Q: What does DFT (r2SCAN) give for SnBi3O7 (space group #20)?
A: The formation energy from the elements is -1.4 eV per atom.

Q: What does DFT (PBEsol) give for Sc5Pb4 (space group C2/m)?
A: The compression modulus is 68 GPa.

Task: estimate the DFT (r2SCAN) result for SrPdSn3 (space group #107).
Answer: cell volume per atom 26 Å³ per atom
In experiments on it, the volume is 25.77 Å³/atom (diffraction).

Q: What does r²SCAN+D3(BJ) give for C5FeO5 (space group C2/c) (at 4.5 GPa)?
A: The theoretical direct band gap is 3.730 eV.

Q: What does DFT (PBEsol) give for TiAlO3 (space group R-3) (+0.5% biaxial strain in the (0001) plane)?
A: The theoretical band gap Eg is 0.0 eV.

Task: estimate the HSE06+D3 result for ordered Al0.5Ga0.5Te (space group #8).
Answer: theoretical band gap Eg 1.4 eV

Task: estimate the PET-OMAD-S (machine-learned potential) result for PbCd2SnSe4 (space group #69).
Answer: vt (polycrystal) 1.769 km s⁻¹ and θD from elastic constants 202.6 K

Task: estimate the hybrid DFT (HSE06) result for ZnMnAsO (space group #129) (magnetic configuration: parallel).
Answer: magnetic moment 1.1 Bohr magnetons per atom

Q: What does DFT (r2SCAN) give for CrRu2Ir6 (space group C2/m) (+1.6% biaxial strain in the (001) plane)?
A: The cell volume per atom is 14 Å³ per atom.

Q: What does PET-OMat-S (machine-learned potential) give for TiMnPd6 (space group #123)?
A: The Hill-averaged shear modulus GH is 67.47 GPa, the E_Hill is 176.8 GPa, the elastic stiffness c11 is 210.3 GPa, the elastic stiffness c12 is 131.1 GPa, the elastic stiffness c13 is 127.3 GPa and the elastic stiffness c33 is 205.5 GPa.

Q: What does DFT (PBEsol) give for PbSiGe6 (space group #82) ((110) plane strained biaxially by -0.75%)?
A: The cell volume per atom is 24 Å³ per atom.

Q: What does DFT (r2SCAN) give for V4Co5P5 (space group #82)?
A: The reciprocal of the direction-averaged inverse hole effective mass is 2.403 mₑ.